With GGA-PBE, we obtain for orthorhombic TiVSi4 [Amm2] ((010) in-plane biaxial strain of -2.4%) (remark: doubtful: the k-mesh, or the interpolation on it, may be too coarse) a DOS near EF (about ±0.2 eV) of 0.520 states/eV per atom. Calculations on rutile-type magnesium difluoride ((001) in-plane biaxial strain of -1.6%) with CHGNet 0.3.0 (machine-learned potential) yield an average volume per atom of 11.1 A^3/atom. In the lab, unstrained MgF2 (P42/mnm) shows a volume of 10.87 Å³/atom (diffraction). With GGA-PBE, we obtain for rhombohedral RuCo3GeSi3 [R3] an average volume per atom of 11.9 A^3/atom. Calculations on cubic K3InCl6 [Fm-3m] (under an applied pressure of 1.5 GPa) with r²SCAN yield a unit-cell edge length a of 10.61 Å, a volumetric mass density of 2.471 g/cm^3, a mean nearest-neighbour distance of 2.772 Å, a d_min(K–first shell) of 2.824 Å, a maximum first-shell bond length around potassium of 3.757 Å and a relative change in volume ΔV/V0 of -6.015 %.